Relaxed structures from a DFT study of interstitial Fe in CeO2 (Fm-3m)

They can include metastable forms and reference structures, such as a clean host or a free molecule. Learned potentials proposed many of the starting structures, and made any amorphous part.

A periodic cell (Ce39FeO78, charge +5, atomic moments summing to 2.9 μB), relaxed in r2SCAN:
118
Lattice="-8.1565 5.4377 8.1565 -8.1565 -8.1565 5.4377 8.1565 5.4377 8.1565" pbc="T T T"
O -1.316 -1.354 1.318
Ce -2.624 -0.082 2.624
O -1.32 -1.379 4.033
O -4.077 -3.987 4.082
O -4.042 -1.167 4.054
O -1.474 1.328 4.059
O 1.293 1.372 4.055
O -4.504 1.867 4.511
Ce -2.718 -2.689 5.432
Ce -5.439 -0.089 5.442
Ce 0.034 -0.013 5.407
Ce 2.718 2.737 5.412
Fe -5.437 3.217 5.44
Ce -5.453 -5.335 5.49
Ce -2.497 2.665 5.522
O -6.371 1.869 6.377
O -6.575 4.231 6.57
O -4.203 3.804 6.673
O -6.8 -6.751 6.787
O -4.102 -4.072 6.806
O -6.814 -3.994 6.812
O -4.11 -1.42 6.782
O -1.361 -1.349 6.776
O -6.836 -1.176 6.829
O -1.233 1.368 6.797
O 1.423 1.374 6.776
O -1.4 4.104 6.849
O 1.351 4.082 6.8
O 4.095 4.08 6.78
O -3.928 1.234 6.963
Ce -8.164 -5.412 8.149
Ce 2.728 5.402 8.129
Ce -5.439 -2.693 8.193
Ce -8.24 -0.081 8.246
Ce -2.711 -0.013 8.19
Ce 0.041 2.73 8.19
Ce -5.352 2.67 8.381
O -6.8 1.328 9.422
O -9.561 -4.092 9.533
O -6.811 -4.076 9.517
O -4.066 -4.054 9.513
O -9.536 -1.367 9.541
O -6.828 -1.378 9.538
O -1.371 -1.349 9.505
O -9.516 1.365 9.524
O -1.361 1.398 9.537
O 1.365 1.374 9.51
O -6.776 4.088 9.455
O -4.034 4.11 9.475
O -1.343 4.109 9.536
O 1.395 4.079 9.522
O 4.131 4.068 9.481
O -4.099 -1.352 9.551
O -4.079 1.373 9.653
Ce -8.147 -2.712 10.894
Ce -2.724 -2.696 10.882
Ce -5.435 -0.029 10.926
Ce -10.84 0.092 10.887
Ce -0.059 0.082 10.874
Ce -8.134 2.727 10.865
Ce -2.696 2.737 10.923
Ce 2.721 2.736 10.865
Ce -0.011 5.413 10.866
Ce -5.448 5.484 10.866
O 1.204 6.667 12.095
O -6.796 -1.364 12.209
O -1.362 -1.353 12.231
O -9.512 -1.335 12.245
O -9.507 1.381 12.219
O -6.793 1.369 12.21
O 1.345 1.387 12.237
O -6.777 4.086 12.197
O -4.08 4.089 12.211
O -4.152 6.807 12.219
O -1.488 6.806 12.228
O -4.073 -1.359 12.285
O -12.209 -1.284 12.262
O 1.324 -1.237 12.256
O -4.074 1.364 12.316
O -1.368 1.372 12.258
O 1.394 4.023 12.271
O -1.356 4.081 12.277
Ce -0.221 8.102 13.508
Ce 0.009 -2.668 13.577
Ce -8.184 0.017 13.558
Ce -2.711 0.01 13.607
Ce -5.436 2.738 13.576
Ce -0.008 2.739 13.597
Ce -2.753 5.413 13.581
Ce -10.819 -2.644 13.657
O -6.798 -1.356 14.845
O -1.321 -1.378 14.918
O -12.236 -1.335 14.95
O -9.531 -1.33 14.941
O -9.545 1.401 14.923
O -6.815 4.093 14.913
O -4.096 4.067 14.933
O -4.017 6.803 14.931
O -1.311 9.509 14.928
O -4.094 1.344 15.022
O -6.844 1.379 14.979
O -1.382 1.356 14.974
O -1.407 4.04 15.008
O -1.246 6.749 14.954
O -4.06 -1.393 15.065
Ce -5.52 -0.059 16.094
Ce -8.22 2.78 16.237
Ce -5.43 5.513 16.24
Ce -10.922 0.027 16.285
Ce -2.729 2.732 16.301
Ce -2.716 8.157 16.299
O -9.476 1.384 17.622
O -6.838 4.112 17.617
O -4.049 4.206 17.63
O -4.073 6.843 17.657
O -6.668 1.079 17.794
O -4.295 1.508 17.899
Ce -5.44 3.227 19.018

A periodic cell (Ce39FeO78, charge +2, atomic moments summing to 3.9 μB), relaxed in r2SCAN:
118
Lattice="-8.1565 5.4377 8.1565 -8.1565 -8.1565 5.4377 8.1565 5.4377 8.1565" pbc="T T T"
O -1.361 -1.359 1.358
Ce -2.71 -0.008 2.709
O -4.082 -4.081 4.082
O -4.074 -1.368 4.065
O -1.354 -1.368 4.068
O -4.068 1.367 4.084
O -1.363 1.355 4.075
O 1.359 1.35 4.079
Ce -5.444 -0.001 5.312
Ce -5.438 -5.46 5.422
Ce -2.723 -2.715 5.439
Ce 0.013 -0.005 5.42
Ce -2.714 2.723 5.43
Ce 2.718 2.7 5.462
O -6.803 -6.801 6.795
O -6.809 -4.086 6.788
O -4.077 -4.1 6.795
O -1.341 -1.365 6.788
O -4.114 -1.331 6.835
O -6.778 1.342 6.81
O -1.364 1.372 6.783
O 1.353 1.36 6.798
O -6.805 4.107 6.788
O -4.069 4.08 6.78
O -1.354 4.088 6.785
O 1.362 4.082 6.797
O 4.08 4.079 6.797
O -6.722 -1.289 6.875
O -4.17 1.281 6.885
Ce -8.274 -0.003 8.15
Ce -5.444 2.89 8.147
Ce -8.176 -5.456 8.159
Ce -5.446 -2.89 8.154
Fe -5.392 0.002 8.185
Ce -2.576 -0.001 8.154
Ce 0.014 2.735 8.152
Ce 2.718 5.427 8.173
O -4.168 -1.282 9.43
O -6.703 1.273 9.419
O -9.523 -4.09 9.52
O -6.806 -4.107 9.521
O -4.069 -4.08 9.526
O -9.533 -1.367 9.516
O -1.363 -1.375 9.525
O -6.768 -1.343 9.487
O -4.109 1.326 9.477
O -9.503 1.368 9.528
O -1.339 1.363 9.521
O 1.369 1.358 9.516
O -6.811 4.077 9.519
O -4.078 4.096 9.513
O -1.364 4.077 9.505
O 1.358 4.075 9.516
O 4.076 4.075 9.512
Ce -8.156 -2.715 10.868
Ce -2.714 -2.726 10.879
Ce -10.886 0.004 10.887
Ce 0.015 0.003 10.889
Ce -8.166 2.721 10.88
Ce -2.723 2.712 10.869
Ce 2.719 2.699 10.863
Ce -0.012 5.431 10.862
Ce -5.438 5.457 10.886
Ce -5.441 -0.003 11.015
O -12.235 -1.361 12.229
O -9.513 -1.351 12.231
O -4.066 -1.37 12.232
O -1.362 -1.358 12.236
O -9.527 1.37 12.244
O -6.813 1.371 12.227
O -1.354 1.364 12.24
O 1.356 1.358 12.237
O -6.801 4.078 12.229
O -4.083 4.078 12.224
O -1.371 4.065 12.222
O 1.345 4.065 12.236
O -4.08 6.797 12.237
O -1.357 6.786 12.232
O 1.352 6.797 12.214
O -6.805 -1.363 12.252
O -4.073 1.365 12.251
Ce -10.858 -2.704 13.586
Ce -0.021 -2.704 13.588
Ce -8.171 0.004 13.605
Ce -2.708 0.004 13.605
Ce -5.438 2.738 13.605
Ce -0.008 2.716 13.585
Ce -2.732 5.432 13.578
Ce 0 8.149 13.595
O -6.8 1.36 14.95
O -6.789 4.078 14.948
O -4.075 4.078 14.949
O -1.355 4.067 14.935
O -1.381 6.801 14.949
O -1.367 9.524 14.946
O -12.231 -1.361 14.951
O -9.516 -1.36 14.951
O -6.801 -1.361 14.951
O -4.078 -1.362 14.955
O -1.363 -1.361 14.952
O -9.521 1.358 14.96
O -4.08 1.36 14.955
O -1.36 1.356 14.954
O -4.086 6.797 14.954
Ce -10.86 -0.018 16.317
Ce -5.439 0.006 16.295
Ce -8.143 2.7 16.313
Ce -2.731 2.704 16.312
Ce -5.437 5.438 16.311
Ce -2.731 8.169 16.31
O -9.512 1.347 17.681
O -6.794 1.354 17.667
O -4.077 1.357 17.669
O -6.801 4.076 17.668
O -4.084 4.078 17.667
O -4.071 6.795 17.674
Ce -5.438 2.737 19.002
O -6.796 4.085 20.385

A periodic cell (Ce20FeO40, charge +4, atomic moments summing to 1.9 μB), relaxed in r2SCAN with forces of up to 0.24 eV/Å left:
61
Lattice="-2.7188 5.4377 8.1565 8.1565 5.4377 2.7188 -8.1565 5.4377 -2.7188" pbc="T T T"
O -4.171 4.084 -1.378
O -6.821 6.783 -1.363
O -4.115 6.761 -1.318
Ce -2.699 8.115 -0.162
Ce -2.78 2.781 -0.054
Ce -5.543 5.395 -0.047
O -1.39 4.02 1.327
O 1.351 4.079 1.34
O -4.158 4.241 1.339
O -1.274 6.692 1.326
O -6.793 6.785 1.345
O 4.07 4.089 1.376
O 1.393 6.779 1.377
O 4.058 6.797 1.354
O 1.231 9.506 1.364
O -4.1 9.571 1.511
O -3.824 7.143 1.56
O -1.699 9.26 1.554
Ce -0.012 2.739 2.663
Ce -2.656 5.369 2.714
Ce 2.698 5.47 2.713
Ce 0.026 8.053 2.735
Ce -5.754 8.201 2.707
Fe -3.076 8.524 2.722
Ce -2.771 11.255 2.703
O -3.864 7.143 3.896
O -1.7 9.288 3.901
O -4.103 9.58 3.915
O 1.301 4.1 4.037
O 6.786 6.778 4.021
O -1.378 4.024 4.06
O -1.307 6.714 4.093
O 1.39 6.803 4.093
O 4.048 6.94 4.052
O -6.857 9.547 4.088
O 1.21 9.527 4.099
O -9.546 9.554 4.087
O -1.356 12.219 4.093
O -4.115 12.374 4.067
Ce -0.035 5.476 5.438
Ce 2.652 8.255 5.449
Ce -5.495 10.918 5.426
Ce -0.035 10.896 5.477
Ce -2.719 13.663 5.463
Ce -2.727 8.151 5.6
O -4.118 6.789 6.748
O -4.097 12.236 6.729
O 1.339 6.836 6.824
O -4.149 9.539 6.753
O -1.362 9.541 6.759
O 1.326 9.555 6.818
O 4.05 9.674 6.83
O 1.337 12.231 6.791
O -1.374 12.264 6.801
O -1.394 6.806 6.856
Ce -2.723 5.457 8.131
Ce -2.736 10.879 8.14
Ce -0.013 8.168 8.174
Ce 2.659 10.872 8.195
Ce -0.057 13.599 8.169
O 4.071 9.541 9.57

A periodic cell (Ce20FeO40, charge +4, atomic moments summing to 1.9 μB), relaxed in r2SCAN:
61
Lattice="-2.7188 5.4377 8.1565 8.1565 5.4377 2.7188 -8.1565 5.4377 -2.7188" pbc="T T T"
O -6.794 6.729 -1.266
O -4.066 6.761 -1.347
Ce -5.379 5.349 -0.089
Ce -2.729 2.677 -0.006
Ce -0.017 5.428 0.025
Ce -2.726 8.143 0.006
O -4.067 4.051 1.31
O 1.344 9.459 1.258
O 1.367 4.044 1.416
O -1.377 4.076 1.387
O 4.09 4.06 1.399
O -4.162 6.73 1.367
O 1.335 6.734 1.396
O -1.407 6.802 1.356
O -4.102 9.473 1.386
O -1.368 9.526 1.356
O 4.052 6.736 1.457
O -7.205 7.337 1.774
Ce -0.055 2.657 2.517
Fe -8.085 8.75 2.642
Ce -2.727 5.428 2.687
Ce -0.037 8.223 2.678
Ce -2.737 10.864 2.735
Ce 2.729 5.438 2.768
Ce -5.236 8.09 2.794
O -9.304 9.449 3.845
O -6.89 9.275 3.945
O 6.803 6.764 4.005
O 1.356 9.76 4.033
O -1.488 12.128 4.037
O -4.017 6.768 4.084
O -1.377 6.795 4.051
O 4.071 6.772 4.113
O 1.369 6.989 4.072
O -4.113 9.508 4.14
O -1.374 9.453 4.118
O -4.165 12.213 4.093
O -1.218 3.854 4.152
O 1.229 4.221 4.226
Ce -0.003 5.886 5.444
Ce 2.754 8.218 5.427
Ce -2.861 13.476 5.41
Ce -2.756 8.185 5.495
Ce -0.058 10.816 5.498
Ce -5.441 10.864 5.47
O -6.799 9.464 6.734
O -4.094 6.762 6.787
O 1.359 6.797 6.844
O 1.359 9.449 6.799
O -4.092 9.501 6.836
O 4.135 9.504 6.759
O -4.105 12.178 6.799
O -1.342 12.269 6.773
O -1.396 6.854 6.875
O -1.374 9.536 6.86
O 1.401 12.108 6.94
Ce -2.748 16.286 8.14
Ce 0.025 8.19 8.231
Ce 2.728 10.834 8.171
Ce 0.005 13.441 8.285
O 4.138 9.463 9.524

A periodic cell (Ce39FeO78, charge +1, atomic moments summing to 3 μB), relaxed in r2SCAN with forces of up to 0.13 eV/Å left:
118
Lattice="-8.1565 5.4377 8.1565 -8.1565 -8.1565 5.4377 8.1565 5.4377 8.1565" pbc="T T T"
O -1.371 -1.351 1.349
Ce -2.72 0.002 2.721
O -4.094 -4.088 4.068
O -1.313 -1.404 4.124
O -4.091 -1.347 4.069
O -4.083 1.369 4.075
O -1.369 1.371 4.067
O 1.372 1.376 4.067
Ce -5.45 -5.452 5.443
Ce -2.838 -2.719 5.439
Ce -5.45 0.015 5.435
Ce 0.002 0.117 5.439
Ce -2.728 2.73 5.433
Ce 2.731 2.731 5.435
O -6.799 -6.799 6.797
O -6.797 -4.078 6.797
O -4.089 -4.091 6.81
O -6.801 -1.36 6.799
O -1.319 -1.397 6.761
O -4.091 -1.349 6.81
O -6.796 1.358 6.795
O -4.077 1.363 6.792
O -1.368 1.373 6.805
O 1.372 1.371 6.806
O -6.792 4.079 6.8
O -4.076 4.079 6.798
O -1.362 4.079 6.799
O 1.365 4.08 6.798
O 4.079 4.079 6.799
Ce -8.155 -5.424 8.14
Ce -8.156 -0.018 8.145
Ce -5.425 2.715 8.147
Ce -5.449 -2.714 8.172
Ce -2.717 -0.002 8.158
Ce 0.002 2.735 8.162
Ce -2.728 5.429 8.162
Ce 2.731 5.428 8.164
O -9.513 -4.074 9.515
O -6.797 -4.072 9.517
O -4.076 -4.071 9.52
O -9.511 -1.36 9.521
O -6.797 -1.361 9.519
O -4.084 -1.354 9.528
O -1.367 -1.348 9.529
O -9.525 1.348 9.501
O -6.784 1.347 9.507
O -4.068 1.355 9.507
O -1.356 1.363 9.515
O 1.358 1.361 9.514
O -6.785 4.086 9.504
O -4.077 4.072 9.515
O -1.357 4.076 9.518
O 1.359 4.072 9.519
O 4.08 4.073 9.514
Ce -8.156 2.72 10.757
Ce -8.156 -2.733 10.873
Ce -2.727 -2.713 10.886
Ce -10.875 0.002 10.878
Ce -5.432 0.001 10.876
Ce 0.001 0.018 10.888
Ce -2.706 2.716 10.864
Ce 2.705 2.715 10.861
Ce -5.434 5.437 10.879
Ce 0.002 5.425 10.894
O -12.234 -1.361 12.244
O -9.524 -1.37 12.23
O -6.783 -1.367 12.228
O -4.075 -1.361 12.242
O -1.357 -1.357 12.24
O -4.068 1.349 12.224
O -1.357 1.361 12.235
O 1.354 1.36 12.236
O -4.063 4.089 12.227
O -1.355 4.079 12.237
O 1.357 4.08 12.236
O -4.07 6.806 12.232
O -1.355 6.8 12.237
O 1.357 6.801 12.238
O -9.48 1.398 12.274
O -6.843 1.408 12.286
O -6.833 4.044 12.275
Ce 0.001 -2.713 13.579
Ce -8.153 -0.116 13.598
Ce -2.705 -0.012 13.6
Fe -8.17 2.72 13.581
Ce -5.323 2.72 13.597
Ce 0.001 2.719 13.595
Ce -2.705 5.452 13.591
Ce 0.001 8.153 13.611
O -9.465 1.405 14.908
O -6.824 1.391 14.927
O -6.834 4.035 14.914
O -4.076 6.801 14.948
O -1.357 6.796 14.95
O -12.24 -1.368 14.96
O -9.526 -1.37 14.969
O -6.785 -1.376 14.965
O -4.07 -1.367 14.959
O -1.355 -1.361 14.952
O -4.059 1.35 14.963
O -1.352 1.36 14.955
O -4.064 4.089 14.967
O -1.355 4.078 14.955
O -1.361 9.517 14.952
Ce -10.876 -0.001 16.314
Ce -5.435 0.002 16.311
Ce -2.704 2.723 16.328
Ce -5.434 5.437 16.315
Ce -2.729 8.152 16.302
Ce -8.151 2.719 16.427
O -9.526 1.352 17.682
O -6.785 1.354 17.688
O -4.077 1.367 17.676
O -6.784 4.091 17.687
O -4.069 4.084 17.682
O -4.084 6.793 17.666
Ce -5.426 2.724 19.043
O -6.796 4.08 20.396

A periodic cell (Ce20FeO40, charge +3, atomic moments summing to 1 μB), relaxed in r2SCAN with forces of up to 0.23 eV/Å left:
61
Lattice="-2.7188 5.4377 8.1565 8.1565 5.4377 2.7188 -8.1565 5.4377 -2.7188" pbc="T T T"
O -6.765 6.767 -1.425
Ce -2.735 2.707 -0.07
Ce -5.42 5.42 -0.045
Ce -2.7 8.15 -0.034
O -4.064 4.07 1.287
O -1.368 4.08 1.348
O 1.396 4.091 1.294
O -4.017 6.758 1.341
O -1.348 6.789 1.334
O -6.781 6.916 1.333
O -4.02 9.54 1.339
O -1.349 9.506 1.335
O 1.359 6.79 1.393
O 1.361 9.512 1.393
Fe -7.853 8.151 2.392
Ce 0.05 2.712 2.462
Ce -2.702 5.43 2.666
Ce 2.736 5.443 2.675
Ce -5.211 8.15 2.675
Ce 0.004 8.151 2.694
Ce -2.704 10.866 2.664
O -7.027 9.353 3.772
O -1.389 6.774 4.041
O 4.091 6.792 4.01
O -1.39 9.528 4.04
O -3.964 12.223 4.033
O 1.373 3.95 4.051
O -4.102 6.77 4.071
O 1.381 6.79 4.074
O 6.789 6.779 4.069
O -9.607 9.513 4.145
O -4.105 9.53 4.072
O 1.381 9.512 4.075
O -1.067 3.919 4.277
O -1.067 12.384 4.275
Ce -0.008 5.595 5.435
Ce -2.731 8.152 5.444
Ce 2.786 8.153 5.387
Ce -0.01 10.705 5.438
Ce -5.405 10.896 5.434
Ce -2.757 13.593 5.479
O 1.128 12.385 6.492
O -6.799 9.52 6.685
O -4.083 6.785 6.776
O -1.35 6.821 6.769
O 1.434 6.779 6.795
O -4.084 9.515 6.78
O -1.346 9.47 6.772
O 1.429 9.518 6.797
O 4.189 9.515 6.75
O -6.788 12.223 6.788
O -4.121 12.22 6.756
O -1.452 12.214 6.856
Ce 0.05 8.144 8.142
Ce -2.712 10.891 8.131
Ce -2.719 16.278 8.128
Ce 2.751 10.841 8.151
Ce -0.09 13.585 8.185
O 1.354 12.214 9.404
O 1.365 9.511 9.506
O 4.029 9.517 9.472

A periodic cell (Ce20FeO40, charge +5, atomic moments summing to 2.8 μB), relaxed in r2SCAN with forces of up to 0.13 eV/Å left:
61
Lattice="-2.7188 5.4377 8.1565 8.1565 5.4377 2.7188 -8.1565 5.4377 -2.7188" pbc="T T T"
O -6.721 6.817 -1.378
O -4.092 4.134 -1.331
Ce -2.784 2.793 0.047
Ce -5.493 5.382 0.045
Ce -2.735 7.586 -0.008
O -3.831 9.59 1.069
O -1.453 9.772 1.188
O -1.363 4.147 1.332
O 1.436 4.084 1.286
O -6.817 6.82 1.319
O 1.266 6.809 1.349
O -4.092 4.047 1.416
O -4.124 6.723 1.43
O -1.361 6.785 1.391
O 1.317 9.519 1.4
Fe 5.533 4.811 2.598
Ce 0.018 2.757 2.705
Ce 2.579 5.563 2.658
Ce -5.48 8.18 2.677
Ce 0.005 8.155 2.737
Ce -2.692 5.385 2.797
Ce -2.708 11.035 2.817
O -4.097 9.569 3.931
O 4.111 6.745 4.014
O -6.814 9.497 4.05
O -1.363 9.565 3.973
O -1.341 4.085 4.096
O 1.434 4.129 4.058
O -1.343 6.821 4.069
O 1.342 6.846 4.057
O 1.343 9.515 4.1
O -9.555 9.559 4.082
O -4.1 12.292 4.084
O -1.387 12.294 4.148
O -4.082 6.859 4.163
O 6.861 6.931 4.198
Ce -2.654 8.248 5.309
Ce -0.007 5.446 5.419
Ce 2.701 8.157 5.445
Ce -5.474 10.787 5.357
Ce -0.02 10.909 5.394
Ce -10.644 10.949 5.504
Ce -2.693 13.578 5.453
O -4.084 9.245 6.716
O -1.346 9.533 6.713
O -6.819 12.216 6.742
O 1.355 12.266 6.684
O 1.313 6.784 6.768
O -1.452 6.86 6.783
O 1.338 9.516 6.797
O -4.072 12.02 6.763
O -1.372 12.252 6.802
O 4.085 9.547 6.858
Ce 2.639 10.948 7.898
Ce -0.007 8.155 8.085
Ce -2.667 10.795 8.114
Ce -0.031 13.6 8.149
O 1.222 12.334 9.422
O 1.528 9.737 9.562
O 3.925 9.316 9.682
O 3.608 11.652 9.966

A periodic cell (Ce20FeO40, charge +6, net moment 2 μB), relaxed in HSE06 with forces of up to 0.11 eV/Å left:
61
Lattice="-2.7188 5.4377 8.1565 8.1565 5.4377 2.7188 -8.1565 5.4377 -2.7188" pbc="T T T"
O -6.392 6.234 -1.785
O -3.928 6.93 -1.175
Ce -2.682 8.138 0.045
Ce -2.666 2.648 0.066
Ce -0.03 5.33 0.066
Ce -5.363 5.522 0.177
O 1.442 9.256 0.822
O -4.049 4.055 1.274
O -6.822 6.833 1.266
O -1.356 4.08 1.422
O -1.345 6.797 1.354
O 4.149 6.782 1.447
O -4.065 9.457 1.407
O -1.333 9.525 1.416
O 1.373 3.797 1.459
O 1.348 6.539 1.453
O -4.111 6.772 1.482
Ce -2.693 5.448 2.728
Ce 7.873 5.442 2.742
Ce -5.444 8.091 2.732
Ce -0.029 8.103 2.693
Ce -0.078 2.763 2.827
Ce 2.798 5.337 2.813
Ce -2.762 10.848 2.76
O 1.342 9.549 3.922
O -1.331 6.786 3.992
O -1.339 4.034 4.132
O -4.073 6.822 4.101
O 4.148 6.757 4.121
O 6.849 6.838 4.113
O -1.424 9.474 4.074
O -4.236 9.551 4.098
O -1.44 12.184 4.096
O -4.189 12.291 4.123
O 1.4 4.101 4.167
O 1.416 6.859 4.155
O -7.326 9.268 4.198
Ce 0.037 5.505 5.18
Ce 2.815 8.226 5.338
Ce -2.844 8.193 5.362
Fe -8.257 10.368 5.353
Ce -0.042 10.765 5.357
Ce -2.752 13.521 5.399
Ce -5.275 10.951 5.576
O -7.047 9.793 6.586
O -1.361 7.352 6.732
O 1.423 9.24 6.735
O 4.136 9.531 6.739
O 1.413 11.973 6.733
O -1.366 4.889 6.787
O -4.105 6.731 6.801
O -1.351 9.558 6.832
O -3.975 12.162 6.811
O -1.351 12.193 6.764
O -4.166 9.461 6.858
O 0.933 6.232 7.241
Ce 2.81 10.768 8.118
Ce 0.039 12.991 8.191
Ce 0.095 8.234 8.255
O 4.124 9.427 9.489
O 1.39 9.599 9.514

A periodic cell (Ce20FeO40, charge +5, net moment 3 μB), relaxed in HSE06:
61
Lattice="-2.7188 5.4377 8.1565 8.1565 5.4377 2.7188 -8.1565 5.4377 -2.7188" pbc="T T T"
O -6.761 6.693 -1.268
Ce -5.348 5.329 -0.12
Ce -2.72 2.642 -0.004
Ce -2.718 8.148 -0.002
Ce -0.088 5.33 0.114
O 1.356 9.422 1.243
O -4.062 4.017 1.282
O 1.324 6.693 1.263
O -1.443 6.791 1.346
O -1.363 9.513 1.334
O -1.382 4.048 1.433
O 4.082 4.075 1.379
O -4.192 6.703 1.362
O -4.139 9.436 1.352
O 1.363 3.984 1.469
O 4.036 6.754 1.491
O -7.227 7.317 1.807
Ce -0.054 2.576 2.522
Ce -0.046 8.213 2.636
Ce -2.769 5.461 2.659
Fe -8.156 8.659 2.715
Ce -2.735 10.837 2.713
Ce 2.73 5.423 2.764
Ce -5.236 8.077 2.796
O -9.284 9.697 3.8
O 6.839 6.754 3.941
O -1.494 12.008 3.903
O -1.37 6.741 4.02
O 1.39 7.008 4.005
O -6.937 9.126 3.966
O 1.379 9.77 3.991
O 4.081 6.733 4.116
O -3.985 6.822 4.054
O -1.337 9.37 4.128
O -4.132 9.534 4.142
O -4.171 12.26 4.097
O -1.22 3.688 4.184
O 1.127 4.259 4.351
Ce 0.001 5.971 5.435
Ce 2.769 8.209 5.387
Ce 0.001 10.758 5.435
Ce -2.919 13.515 5.356
Ce -2.77 8.21 5.481
Ce -5.388 10.897 5.492
O -0.929 12.755 6.343
O 1.338 9.37 6.741
O -6.774 9.487 6.717
O 4.132 9.533 6.728
O -4.08 6.733 6.755
O -3.965 12.141 6.788
O -6.713 12.229 6.805
O 1.371 6.742 6.851
O -1.389 7.009 6.864
O -4.094 9.454 6.869
O -1.38 9.77 6.878
O 1.493 12.009 6.967
Ce 0.047 8.213 8.233
Ce 2.735 10.838 8.156
Ce 0.055 13.451 8.348
O 4.138 9.435 9.517
Ce 5.426 10.858 10.825

A periodic cell (Ce20FeO40, charge +4, net moment 2 μB), relaxed in HSE06 with forces of up to 0.15 eV/Å left:
61
Lattice="-2.7188 5.4377 8.1565 8.1565 5.4377 2.7188 -8.1565 5.4377 -2.7188" pbc="T T T"
O -6.758 6.688 -1.282
Ce -5.353 5.337 -0.107
Ce -2.714 2.642 -0.003
Ce -2.72 8.15 -0.003
Ce -0.091 5.338 0.102
O -4.066 4.01 1.29
O 1.317 6.689 1.273
O -1.446 6.794 1.349
O 1.364 9.421 1.267
O -1.357 9.511 1.334
O 1.354 3.982 1.445
O -1.381 4.059 1.424
O 4.073 4.074 1.379
O -4.185 6.703 1.362
O -4.121 9.436 1.353
O 4.042 6.763 1.485
O -7.191 7.32 1.768
Ce -0.051 2.585 2.531
Ce -2.767 5.454 2.669
Ce -0.047 8.203 2.651
Fe -8.156 8.656 2.716
Ce -2.723 10.838 2.708
Ce 2.707 5.418 2.773
Ce -5.256 8.091 2.785
O -9.333 9.729 3.841
O 6.837 6.759 3.945
O -1.476 11.999 3.92
O -1.375 6.726 4.025
O 1.382 7.019 4.016
O -6.927 9.127 3.977
O 1.379 9.775 4.006
O 4.076 6.727 4.116
O -3.996 6.827 4.053
O -1.34 9.366 4.117
O -4.121 9.54 4.131
O -4.158 12.262 4.099
O -1.227 3.69 4.173
O 1.178 4.291 4.308
Ce -0.001 5.872 5.438
Ce 2.757 8.198 5.402
Ce 0.001 10.799 5.433
Ce -2.903 13.534 5.366
Ce -2.755 8.201 5.473
Ce -5.387 10.888 5.482
O -0.965 12.757 6.381
O -6.775 9.496 6.731
O 4.121 9.543 6.734
O -4.073 6.726 6.753
O 1.377 6.724 6.847
O 1.341 9.368 6.753
O -3.973 12.143 6.788
O -6.711 12.227 6.801
O -1.382 7.021 6.857
O -4.089 9.448 6.86
O -1.377 9.779 6.867
O 1.475 11.997 6.952
Ce -2.708 5.409 8.09
Ce 0.049 8.2 8.218
Ce 2.727 10.838 8.162
Ce 0.047 13.462 8.338
O 4.116 9.433 9.516

A periodic cell (Ce20FeO40, charge +3, net moment 1 μB), relaxed in HSE06 with forces of up to 0.15 eV/Å left:
61
Lattice="-2.7188 5.4377 8.1565 8.1565 5.4377 2.7188 -8.1565 5.4377 -2.7188" pbc="T T T"
O -6.753 6.715 -1.269
Ce -5.363 5.357 -0.087
Ce -2.719 2.651 -0.003
Ce -2.719 8.154 -0.005
Ce -0.075 5.356 0.08
O -4.059 4.022 1.314
O 1.315 6.716 1.264
O 1.358 9.446 1.277
O -4.123 9.45 1.347
O -1.355 9.517 1.341
O 1.361 4.009 1.435
O -1.374 4.076 1.392
O 4.074 4.08 1.371
O -4.176 6.717 1.354
O -1.437 6.801 1.358
O 4.032 6.783 1.468
O -7.144 7.199 1.72
Ce -0.04 2.64 2.585
Ce -2.761 5.452 2.688
Ce -0.032 8.189 2.664
Fe -8.157 8.553 2.716
Ce -2.724 10.852 2.71
Ce 2.707 5.424 2.758
Ce -5.3 8.114 2.787
O -9.34 9.639 3.875
O -1.485 12.052 3.923
O -1.359 6.734 4.045
O 6.843 6.783 3.963
O 1.383 6.959 4.019
O -6.877 9.216 4.012
O 1.386 9.711 4.013
O -1.28 3.778 4.138
O 4.081 6.741 4.116
O -3.994 6.832 4.051
O -1.33 9.392 4.11
O -4.097 9.545 4.122
O -4.162 12.269 4.1
O 1.184 4.202 4.276
Ce 0 5.765 5.435
Ce 2.744 8.185 5.407
Ce 0.001 10.794 5.436
Ce -2.857 13.552 5.365
Ce -2.743 8.185 5.463
Ce -5.395 10.889 5.463
O -1.013 12.637 6.43
O 4.098 9.546 6.749
O -4.081 6.741 6.754
O 1.359 6.734 6.825
O -1.382 6.959 6.85
O 1.33 9.39 6.759
O -6.783 9.513 6.759
O -4.097 9.458 6.836
O -6.719 12.237 6.792
O -3.98 12.154 6.797
O -1.386 9.711 6.857
O 1.485 12.052 6.947
Ce -2.706 5.424 8.111
Ce 0.032 8.188 8.207
Ce 2.723 10.853 8.159
Ce 0.041 13.515 8.283
O 4.123 9.452 9.522
